How well do first-principles methods describe La5CuTi2O7S5 (Pnma)?

Band gap
- measured: 1.9 eV
- calculated, r²SCAN: 1.50 eV
- calculated, HSE06: 2.44 eV

Volume
- measured: 17.51 Å³/atom (diffraction)
- calculated, r²SCAN: 17.54 Å³/atom